Calculated properties

Compound  Space group  Case  Theory  Remark  Result  lab value
ScZrP2  R-3m  -1.2% uniaxial strain along [0001]  PBEsol  -  DOS near EF (about ±0.2 eV) 0.376 states/eV per atom; Fermi velocity averaged over the Fermi surface 6.258 10⁵ m/s; E_strain 1.083 meV atom⁻¹; uniaxial tensile stress (negative in compression) -1.550 GPa  -
Nb-Re compound Nb₈Re  I4/mmm, no. 139  -  LDA  -  DOS near EF (about ±0.2 eV) 1.072 states/eV per atom  -
cobalt nickel selenide (Co₅NiSe₈)  F-43m, no. 216  in the Co₅NiS₈ lattice  r2SCAN  -  computed Eg 0.00 eV  -
beta-InSe  P63/mmc  -2% biaxial strain in the (0001) plane  LDA  -  computed Eg 0.57 eV  InSe (P63/mmc): band gap = 1.34 eV (as the energy of the lowest free exciton, at 17 K, by optical absorption, on a single crystal)
AgCuHgSnTe4  I-4  -  r2SCAN  -  formation energy -0.19 eV per atom  -
In6Ga2N  Fm-3m  -  PBEsol  -  formation energy 0.23 eV per atom  -
Ta-Rh-Co-Pt compound TaRhCoPt  Pmmm, no. 47  -  SevenNet-0 (machine-learned potential)  without LO-TO splitting  highest optical phonon frequency at Γ 201 cm^-1  -
tungsten gallium phosphide (WGaP)  C2, no. 5  biaxially strained by +4.5% in the (001) plane  r2SCAN  -  DOS near EF (about ±0.2 eV) 0.310 states/eV per atom; E_strain 44.19 meV atom⁻¹; average in-plane normal stress (+ tensile, − compressive) 9.910 GPa  -